* GaAl4N5 in I-4m2, temperature: 300, grain: 20: Boltzmann equation in PET-MAD, on a structure that the potential relaxed and DFT didn't average lattice thermal conductivity at 300 K from the Boltzmann transport equation with a machine-learned potential 120.81 W/mK, highest principal lattice thermal conductivity at 300 K from the Peierls–Boltzmann equation with a machine-learned force field 147.86 W/mK, smallest eigenvalue of κ_lat (ML potential, phonon BTE, T = 300 K) 66.70 W/mK, lattice thermal conductivity anisotropy ratio κ_max/κ_min at 300 K (BTE, machine-learned potential) 2.22, isotopically pure mean κ_L at 300 K (MLIP, BTE) 124.79 W/mK, MLIP-predicted mean relative line width of the phonon modes at 300 K from the Peierls-Boltzmann equation 0.23 %
* CdIn3SnP5 in P1, temperature: 300: Boltzmann equation in PET-MAD, on a structure that the potential relaxed and DFT didn't average lattice thermal conductivity at 300 K from the Boltzmann transport equation with a machine-learned potential 26.11 W/mK, highest principal lattice thermal conductivity at 300 K from the Peierls–Boltzmann equation with a machine-learned force field 26.80 W/mK, smallest eigenvalue of κ_lat (ML potential, phonon BTE, T = 300 K) 25.16 W/mK, lattice thermal conductivity anisotropy ratio κ_max/κ_min at 300 K (BTE, machine-learned potential) 1.07, isotopically pure mean κ_L at 300 K (MLIP, BTE) 26.96 W/mK, MLIP-predicted mean relative line width of the phonon modes at 300 K from the Peierls-Boltzmann equation 0.39 %
* ZnAl2GeN4 in I-42m, temperature: 300: Boltzmann equation in PET-MAD, on a structure that the potential relaxed and DFT didn't average lattice thermal conductivity at 300 K from the Boltzmann transport equation with a machine-learned potential 83.33 W/mK, highest principal lattice thermal conductivity at 300 K from the Peierls–Boltzmann equation with a machine-learned force field 88.04 W/mK, smallest eigenvalue of κ_lat (ML potential, phonon BTE, T = 300 K) 73.91 W/mK, lattice thermal conductivity anisotropy ratio κ_max/κ_min at 300 K (BTE, machine-learned potential) 1.19, isotopically pure mean κ_L at 300 K (MLIP, BTE) 91.92 W/mK, MLIP-predicted mean relative line width of the phonon modes at 300 K from the Peierls-Boltzmann equation 0.41 %
* YCu2ScO4 in R-3m, temperature: 300: Boltzmann equation in PET-MAD, on a structure that the potential relaxed and DFT didn't average lattice thermal conductivity at 300 K from the Boltzmann transport equation with a machine-learned potential 12.64 W/mK, highest principal lattice thermal conductivity at 300 K from the Peierls–Boltzmann equation with a machine-learned force field 14.05 W/mK, smallest eigenvalue of κ_lat (ML potential, phonon BTE, T = 300 K) 11.93 W/mK, lattice thermal conductivity anisotropy ratio κ_max/κ_min at 300 K (BTE, machine-learned potential) 1.18, isotopically pure mean κ_L at 300 K (MLIP, BTE) 12.75 W/mK, MLIP-predicted mean relative line width of the phonon modes at 300 K from the Peierls-Boltzmann equation 2.71 %
* Cs3InSb2 in Immm, temperature: 300: Boltzmann equation in PET-MAD, on a structure that the potential relaxed and DFT didn't average lattice thermal conductivity at 300 K from the Boltzmann transport equation with a machine-learned potential 0.26 W/mK, highest principal lattice thermal conductivity at 300 K from the Peierls–Boltzmann equation with a machine-learned force field 0.30 W/mK, smallest eigenvalue of κ_lat (ML potential, phonon BTE, T = 300 K) 0.23 W/mK, lattice thermal conductivity anisotropy ratio κ_max/κ_min at 300 K (BTE, machine-learned potential) 1.27, isotopically pure mean κ_L at 300 K (MLIP, BTE) 0.26 W/mK, MLIP-predicted mean relative line width of the phonon modes at 300 K from the Peierls-Boltzmann equation 5.90 %
* Al2SnO4 in Ama2, temperature: 300: Boltzmann equation in PET-MAD, on a structure that the potential relaxed and DFT didn't average lattice thermal conductivity at 300 K from the Boltzmann transport equation with a machine-learned potential 4.99 W/mK, highest principal lattice thermal conductivity at 300 K from the Peierls–Boltzmann equation with a machine-learned force field 5.37 W/mK, smallest eigenvalue of κ_lat (ML potential, phonon BTE, T = 300 K) 4.40 W/mK, lattice thermal conductivity anisotropy ratio κ_max/κ_min at 300 K (BTE, machine-learned potential) 1.22, isotopically pure mean κ_L at 300 K (MLIP, BTE) 5.03 W/mK, MLIP-predicted mean relative line width of the phonon modes at 300 K from the Peierls-Boltzmann equation 1.59 %
* half-Heusler TiNiGe, temperature: 300: Boltzmann equation in PET-MAD, on a structure that the potential relaxed and DFT didn't average lattice thermal conductivity at 300 K from the Boltzmann transport equation with a machine-learned potential 24.83 W/mK, highest principal lattice thermal conductivity at 300 K from the Peierls–Boltzmann equation with a machine-learned force field 24.83 W/mK, smallest eigenvalue of κ_lat (ML potential, phonon BTE, T = 300 K) 24.83 W/mK, lattice thermal conductivity anisotropy ratio κ_max/κ_min at 300 K (BTE, machine-learned potential) 1.00, isotopically pure mean κ_L at 300 K (MLIP, BTE) 28.27 W/mK, MLIP-predicted mean relative line width of the phonon modes at 300 K from the Peierls-Boltzmann equation 0.36 %
* NiPtS2 in Pmm2, temperature: 300: Boltzmann equation in PET-MAD, on a structure that the potential relaxed and DFT didn't average lattice thermal conductivity at 300 K from the Boltzmann transport equation with a machine-learned potential 24.58 W/mK, highest principal lattice thermal conductivity at 300 K from the Peierls–Boltzmann equation with a machine-learned force field 30.26 W/mK, smallest eigenvalue of κ_lat (ML potential, phonon BTE, T = 300 K) 19.99 W/mK, lattice thermal conductivity anisotropy ratio κ_max/κ_min at 300 K (BTE, machine-learned potential) 1.51, isotopically pure mean κ_L at 300 K (MLIP, BTE) 25.39 W/mK, MLIP-predicted mean relative line width of the phonon modes at 300 K from the Peierls-Boltzmann equation 0.42 %
* Ag2CuAuO4 in P-1, temperature: 300: Boltzmann equation in PET-MAD, on a structure that the potential relaxed and DFT didn't average lattice thermal conductivity at 300 K from the Boltzmann transport equation with a machine-learned potential 7.13 W/mK, highest principal lattice thermal conductivity at 300 K from the Peierls–Boltzmann equation with a machine-learned force field 8.54 W/mK, smallest eigenvalue of κ_lat (ML potential, phonon BTE, T = 300 K) 5.55 W/mK, lattice thermal conductivity anisotropy ratio κ_max/κ_min at 300 K (BTE, machine-learned potential) 1.54, isotopically pure mean κ_L at 300 K (MLIP, BTE) 7.22 W/mK, MLIP-predicted mean relative line width of the phonon modes at 300 K from the Peierls-Boltzmann equation 1.49 %
* copper aluminum oxide in R-3m, temperature: 300, grain: 20: Boltzmann equation in PET-MAD, on a structure that the potential relaxed and DFT didn't average lattice thermal conductivity at 300 K from the Boltzmann transport equation with a machine-learned potential 59.36 W/mK, highest principal lattice thermal conductivity at 300 K from the Peierls–Boltzmann equation with a machine-learned force field 79.02 W/mK, smallest eigenvalue of κ_lat (ML potential, phonon BTE, T = 300 K) 49.54 W/mK, lattice thermal conductivity anisotropy ratio κ_max/κ_min at 300 K (BTE, machine-learned potential) 1.60, isotopically pure mean κ_L at 300 K (MLIP, BTE) 60.46 W/mK, MLIP-predicted mean relative line width of the phonon modes at 300 K from the Peierls-Boltzmann equation 1.46 %; vs expt.: thermal conductivity 3.5 W/(m K) (delafossite, 298 K)
* BaPbAl4O8 in Pm, temperature: 300: Boltzmann equation in PET-MAD, on a structure that the potential relaxed and DFT didn't average lattice thermal conductivity at 300 K from the Boltzmann transport equation with a machine-learned potential 1.56 W/mK, highest principal lattice thermal conductivity at 300 K from the Peierls–Boltzmann equation with a machine-learned force field 1.90 W/mK, smallest eigenvalue of κ_lat (ML potential, phonon BTE, T = 300 K) 1.26 W/mK, lattice thermal conductivity anisotropy ratio κ_max/κ_min at 300 K (BTE, machine-learned potential) 1.51, isotopically pure mean κ_L at 300 K (MLIP, BTE) 1.56 W/mK, MLIP-predicted mean relative line width of the phonon modes at 300 K from the Peierls-Boltzmann equation 4.29 %
* CuPtO2 in Pmna, temperature: 300: Boltzmann equation in PET-MAD, on a structure that the potential relaxed and DFT didn't average lattice thermal conductivity at 300 K from the Boltzmann transport equation with a machine-learned potential 26.08 W/mK, highest principal lattice thermal conductivity at 300 K from the Peierls–Boltzmann equation with a machine-learned force field 31.75 W/mK, smallest eigenvalue of κ_lat (ML potential, phonon BTE, T = 300 K) 19.35 W/mK, lattice thermal conductivity anisotropy ratio κ_max/κ_min at 300 K (BTE, machine-learned potential) 1.64, isotopically pure mean κ_L at 300 K (MLIP, BTE) 26.50 W/mK, MLIP-predicted mean relative line width of the phonon modes at 300 K from the Peierls-Boltzmann equation 1.10 %
* Bi2Se2O9 in P-1, temperature: 300: Boltzmann equation in PET-MAD, on a structure that the potential relaxed and DFT didn't average lattice thermal conductivity at 300 K from the Boltzmann transport equation with a machine-learned potential 0.71 W/mK, highest principal lattice thermal conductivity at 300 K from the Peierls–Boltzmann equation with a machine-learned force field 0.82 W/mK, smallest eigenvalue of κ_lat (ML potential, phonon BTE, T = 300 K) 0.58 W/mK, lattice thermal conductivity anisotropy ratio κ_max/κ_min at 300 K (BTE, machine-learned potential) 1.41, isotopically pure mean κ_L at 300 K (MLIP, BTE) 0.71 W/mK, MLIP-predicted mean relative line width of the phonon modes at 300 K from the Peierls-Boltzmann equation 5.60 %
* Ag4Al3Ge3O12I in P-43n, temperature: 300: Boltzmann equation in PET-MAD, on a structure that the potential relaxed and DFT didn't average lattice thermal conductivity at 300 K from the Boltzmann transport equation with a machine-learned potential 1.35 W/mK, highest principal lattice thermal conductivity at 300 K from the Peierls–Boltzmann equation with a machine-learned force field 1.35 W/mK, smallest eigenvalue of κ_lat (ML potential, phonon BTE, T = 300 K) 1.35 W/mK, lattice thermal conductivity anisotropy ratio κ_max/κ_min at 300 K (BTE, machine-learned potential) 1.00, isotopically pure mean κ_L at 300 K (MLIP, BTE) 1.35 W/mK, MLIP-predicted mean relative line width of the phonon modes at 300 K from the Peierls-Boltzmann equation 4.52 %
* Zn4PdAu2O8 in Pmmm, temperature: 300: Boltzmann equation in PET-MAD, on a structure that the potential relaxed and DFT didn't average lattice thermal conductivity at 300 K from the Boltzmann transport equation with a machine-learned potential 9.95 W/mK, highest principal lattice thermal conductivity at 300 K from the Peierls–Boltzmann equation with a machine-learned force field 18.15 W/mK, smallest eigenvalue of κ_lat (ML potential, phonon BTE, T = 300 K) 5.19 W/mK, lattice thermal conductivity anisotropy ratio κ_max/κ_min at 300 K (BTE, machine-learned potential) 3.50, isotopically pure mean κ_L at 300 K (MLIP, BTE) 10.19 W/mK, MLIP-predicted mean relative line width of the phonon modes at 300 K from the Peierls-Boltzmann equation 1.74 %
* SnGeSi2 in P-4m2, temperature: 300: Boltzmann equation in PET-MAD, on a structure that the potential relaxed and DFT didn't average lattice thermal conductivity at 300 K from the Boltzmann transport equation with a machine-learned potential 58.96 W/mK, highest principal lattice thermal conductivity at 300 K from the Peierls–Boltzmann equation with a machine-learned force field 61.86 W/mK, smallest eigenvalue of κ_lat (ML potential, phonon BTE, T = 300 K) 53.16 W/mK, lattice thermal conductivity anisotropy ratio κ_max/κ_min at 300 K (BTE, machine-learned potential) 1.16, isotopically pure mean κ_L at 300 K (MLIP, BTE) 72.67 W/mK, MLIP-predicted mean relative line width of the phonon modes at 300 K from the Peierls-Boltzmann equation 0.25 %
* magnesium arsenide in Ia-3, temperature: 300: Boltzmann equation in PET-MAD, on a structure that the potential relaxed and DFT didn't average lattice thermal conductivity at 300 K from the Boltzmann transport equation with a machine-learned potential 4.81 W/mK, highest principal lattice thermal conductivity at 300 K from the Peierls–Boltzmann equation with a machine-learned force field 4.81 W/mK, smallest eigenvalue of κ_lat (ML potential, phonon BTE, T = 300 K) 4.81 W/mK, lattice thermal conductivity anisotropy ratio κ_max/κ_min at 300 K (BTE, machine-learned potential) 1.00, isotopically pure mean κ_L at 300 K (MLIP, BTE) 4.84 W/mK, MLIP-predicted mean relative line width of the phonon modes at 300 K from the Peierls-Boltzmann equation 1.17 %
* AgAuAs2Te2 in P21/c, temperature: 300: Boltzmann equation in PET-MAD, on a structure that the potential relaxed and DFT didn't average lattice thermal conductivity at 300 K from the Boltzmann transport equation with a machine-learned potential 0.93 W/mK, highest principal lattice thermal conductivity at 300 K from the Peierls–Boltzmann equation with a machine-learned force field 1.27 W/mK, smallest eigenvalue of κ_lat (ML potential, phonon BTE, T = 300 K) 0.57 W/mK, lattice thermal conductivity anisotropy ratio κ_max/κ_min at 300 K (BTE, machine-learned potential) 2.22, isotopically pure mean κ_L at 300 K (MLIP, BTE) 0.93 W/mK, MLIP-predicted mean relative line width of the phonon modes at 300 K from the Peierls-Boltzmann equation 2.15 %
* LaTiTaO6 in P6322, temperature: 300: Boltzmann equation in PET-MAD, on a structure that the potential relaxed and DFT didn't average lattice thermal conductivity at 300 K from the Boltzmann transport equation with a machine-learned potential 2.38 W/mK, highest principal lattice thermal conductivity at 300 K from the Peierls–Boltzmann equation with a machine-learned force field 2.51 W/mK, smallest eigenvalue of κ_lat (ML potential, phonon BTE, T = 300 K) 2.13 W/mK, lattice thermal conductivity anisotropy ratio κ_max/κ_min at 300 K (BTE, machine-learned potential) 1.18, isotopically pure mean κ_L at 300 K (MLIP, BTE) 2.40 W/mK, MLIP-predicted mean relative line width of the phonon modes at 300 K from the Peierls-Boltzmann equation 4.42 %
* Cu2HfO4 in I41/a, temperature: 300: Boltzmann equation in PET-OMat, on a structure that the potential relaxed and DFT didn't (remark: without scattering by spins) average lattice thermal conductivity at 300 K from the Boltzmann transport equation with a machine-learned potential 8.76 W/mK, highest principal lattice thermal conductivity at 300 K from the Peierls–Boltzmann equation with a machine-learned force field 9.47 W/mK, smallest eigenvalue of κ_lat (ML potential, phonon BTE, T = 300 K) 7.32 W/mK, lattice thermal conductivity anisotropy ratio κ_max/κ_min at 300 K (BTE, machine-learned potential) 1.29, isotopically pure mean κ_L at 300 K (MLIP, BTE) 8.83 W/mK, a-axis lattice thermal conductivity at 300 K (BTE, machine-learned potential) 9.47 W/mK
* GeSiB31As31 in R3m, temperature: 300: Boltzmann equation in PET-MAD, on a structure that the potential relaxed and DFT didn't average lattice thermal conductivity at 300 K from the Boltzmann transport equation with a machine-learned potential 316.11 W/mK, highest principal lattice thermal conductivity at 300 K from the Peierls–Boltzmann equation with a machine-learned force field 368.06 W/mK, smallest eigenvalue of κ_lat (ML potential, phonon BTE, T = 300 K) 290.14 W/mK, lattice thermal conductivity anisotropy ratio κ_max/κ_min at 300 K (BTE, machine-learned potential) 1.27, isotopically pure mean κ_L at 300 K (MLIP, BTE) 371.03 W/mK, MLIP-predicted mean relative line width of the phonon modes at 300 K from the Peierls-Boltzmann equation 0.04 %
* Mg4Zr13O30 in P-1, temperature: 300: Boltzmann equation in PET-MAD, on a structure that the potential relaxed and DFT didn't average lattice thermal conductivity at 300 K from the Boltzmann transport equation with a machine-learned potential 1.71 W/mK, highest principal lattice thermal conductivity at 300 K from the Peierls–Boltzmann equation with a machine-learned force field 1.95 W/mK, smallest eigenvalue of κ_lat (ML potential, phonon BTE, T = 300 K) 1.54 W/mK, lattice thermal conductivity anisotropy ratio κ_max/κ_min at 300 K (BTE, machine-learned potential) 1.27, isotopically pure mean κ_L at 300 K (MLIP, BTE) 1.71 W/mK, MLIP-predicted mean relative line width of the phonon modes at 300 K from the Peierls-Boltzmann equation 5.57 %
* Ag7Co7Au6Rh6O26 in R-3, temperature: 300, grain: 50: Boltzmann equation in PET-MAD, on a structure that the potential relaxed and DFT didn't average lattice thermal conductivity at 300 K from the Boltzmann transport equation with a machine-learned potential 18.73 W/mK, highest principal lattice thermal conductivity at 300 K from the Peierls–Boltzmann equation with a machine-learned force field 20.28 W/mK, smallest eigenvalue of κ_lat (ML potential, phonon BTE, T = 300 K) 15.63 W/mK, lattice thermal conductivity anisotropy ratio κ_max/κ_min at 300 K (BTE, machine-learned potential) 1.30, isotopically pure mean κ_L at 300 K (MLIP, BTE) 18.90 W/mK, MLIP-predicted mean relative line width of the phonon modes at 300 K from the Peierls-Boltzmann equation 0.51 %
* TiGe3O8 in Cmmm, temperature: 300: Boltzmann equation in PET-MAD, on a structure that the potential relaxed and DFT didn't average lattice thermal conductivity at 300 K from the Boltzmann transport equation with a machine-learned potential 25.35 W/mK, highest principal lattice thermal conductivity at 300 K from the Peierls–Boltzmann equation with a machine-learned force field 31.60 W/mK, smallest eigenvalue of κ_lat (ML potential, phonon BTE, T = 300 K) 21.56 W/mK, lattice thermal conductivity anisotropy ratio κ_max/κ_min at 300 K (BTE, machine-learned potential) 1.47, isotopically pure mean κ_L at 300 K (MLIP, BTE) 26.12 W/mK, MLIP-predicted mean relative line width of the phonon modes at 300 K from the Peierls-Boltzmann equation 1.31 %
* LaZnPO in R-3m, temperature: 300: Boltzmann equation in PET-MAD, on a structure that the potential relaxed and DFT didn't average lattice thermal conductivity at 300 K from the Boltzmann transport equation with a machine-learned potential 8.34 W/mK, highest principal lattice thermal conductivity at 300 K from the Peierls–Boltzmann equation with a machine-learned force field 9.83 W/mK, smallest eigenvalue of κ_lat (ML potential, phonon BTE, T = 300 K) 5.37 W/mK, lattice thermal conductivity anisotropy ratio κ_max/κ_min at 300 K (BTE, machine-learned potential) 1.83, isotopically pure mean κ_L at 300 K (MLIP, BTE) 8.51 W/mK, MLIP-predicted mean relative line width of the phonon modes at 300 K from the Peierls-Boltzmann equation 2.27 %
* TlBi3HfSi3O13 in P63, temperature: 300: Boltzmann equation in PET-MAD, on a structure that the potential relaxed and DFT didn't average lattice thermal conductivity at 300 K from the Boltzmann transport equation with a machine-learned potential 1.01 W/mK, highest principal lattice thermal conductivity at 300 K from the Peierls–Boltzmann equation with a machine-learned force field 1.66 W/mK, smallest eigenvalue of κ_lat (ML potential, phonon BTE, T = 300 K) 0.69 W/mK, lattice thermal conductivity anisotropy ratio κ_max/κ_min at 300 K (BTE, machine-learned potential) 2.42, isotopically pure mean κ_L at 300 K (MLIP, BTE) 1.01 W/mK, MLIP-predicted mean relative line width of the phonon modes at 300 K from the Peierls-Boltzmann equation 3.31 %
* KF in P63/mmc, temperature: 300: Boltzmann equation in PET-MAD, on a structure that the potential relaxed and DFT didn't average lattice thermal conductivity at 300 K from the Boltzmann transport equation with a machine-learned potential 5.02 W/mK, highest principal lattice thermal conductivity at 300 K from the Peierls–Boltzmann equation with a machine-learned force field 5.05 W/mK, smallest eigenvalue of κ_lat (ML potential, phonon BTE, T = 300 K) 5.00 W/mK, lattice thermal conductivity anisotropy ratio κ_max/κ_min at 300 K (BTE, machine-learned potential) 1.01, isotopically pure mean κ_L at 300 K (MLIP, BTE) 5.05 W/mK, MLIP-predicted mean relative line width of the phonon modes at 300 K from the Peierls-Boltzmann equation 3.61 %; vs expt.: KF (Fm-3m): thermal conductivity 6.43 W/(m K) (300 K)
* magnesium tantalate in P42/mnm, temperature: 300: Boltzmann equation in PET-MAD, on a structure that the potential relaxed and DFT didn't average lattice thermal conductivity at 300 K from the Boltzmann transport equation with a machine-learned potential 3.74 W/mK, highest principal lattice thermal conductivity at 300 K from the Peierls–Boltzmann equation with a machine-learned force field 3.81 W/mK, smallest eigenvalue of κ_lat (ML potential, phonon BTE, T = 300 K) 3.70 W/mK, lattice thermal conductivity anisotropy ratio κ_max/κ_min at 300 K (BTE, machine-learned potential) 1.03, isotopically pure mean κ_L at 300 K (MLIP, BTE) 3.75 W/mK, MLIP-predicted mean relative line width of the phonon modes at 300 K from the Peierls-Boltzmann equation 5.27 %
* ScOH in F-43m, temperature: 300: Boltzmann equation in PET-MAD, on a structure that the potential relaxed and DFT didn't average lattice thermal conductivity at 300 K from the Boltzmann transport equation with a machine-learned potential 21.26 W/mK, highest principal lattice thermal conductivity at 300 K from the Peierls–Boltzmann equation with a machine-learned force field 21.26 W/mK, smallest eigenvalue of κ_lat (ML potential, phonon BTE, T = 300 K) 21.26 W/mK, lattice thermal conductivity anisotropy ratio κ_max/κ_min at 300 K (BTE, machine-learned potential) 1.00, isotopically pure mean κ_L at 300 K (MLIP, BTE) 21.28 W/mK, MLIP-predicted mean relative line width of the phonon modes at 300 K from the Peierls-Boltzmann equation 1.26 %
* CsRbAgTaTe4 in P-1, temperature: 300: Boltzmann equation in PET-MAD, on a structure that the potential relaxed and DFT didn't average lattice thermal conductivity at 300 K from the Boltzmann transport equation with a machine-learned potential 0.21 W/mK, isotopically pure mean κ_L at 300 K (MLIP, BTE) 0.21 W/mK, MLIP-predicted mean relative line width of the phonon modes at 300 K from the Peierls-Boltzmann equation 7.95 %, relative weight of the Wigner coherence term in κ_lat at 300 K (BTE with an ML interatomic potential) 38.19 %, four-phonon scattering fraction for heat-carrying phonons at 300 K (BTE, MLIP) 16.3 %, phonon MFP at 50% of cumulative κ_L at 300 K from the Boltzmann transport equation with an MLIP 8.2 nm
* GeSi in P-3m1, temperature: 300: Boltzmann equation in PET-MAD, on a structure that the potential relaxed and DFT didn't average lattice thermal conductivity at 300 K from the Boltzmann transport equation with a machine-learned potential 37.98 W/mK, highest principal lattice thermal conductivity at 300 K from the Peierls–Boltzmann equation with a machine-learned force field 46.40 W/mK, smallest eigenvalue of κ_lat (ML potential, phonon BTE, T = 300 K) 21.14 W/mK, lattice thermal conductivity anisotropy ratio κ_max/κ_min at 300 K (BTE, machine-learned potential) 2.20, isotopically pure mean κ_L at 300 K (MLIP, BTE) 41.64 W/mK, MLIP-predicted mean relative line width of the phonon modes at 300 K from the Peierls-Boltzmann equation 0.36 %
* Cs2Rb3SiBiAs2 in P21/m, temperature: 300: Boltzmann equation in PET-MAD, on a structure that the potential relaxed and DFT didn't average lattice thermal conductivity at 300 K from the Boltzmann transport equation with a machine-learned potential 0.39 W/mK, highest principal lattice thermal conductivity at 300 K from the Peierls–Boltzmann equation with a machine-learned force field 0.47 W/mK, smallest eigenvalue of κ_lat (ML potential, phonon BTE, T = 300 K) 0.32 W/mK, lattice thermal conductivity anisotropy ratio κ_max/κ_min at 300 K (BTE, machine-learned potential) 1.49, isotopically pure mean κ_L at 300 K (MLIP, BTE) 0.39 W/mK, MLIP-predicted mean relative line width of the phonon modes at 300 K from the Peierls-Boltzmann equation 3.90 %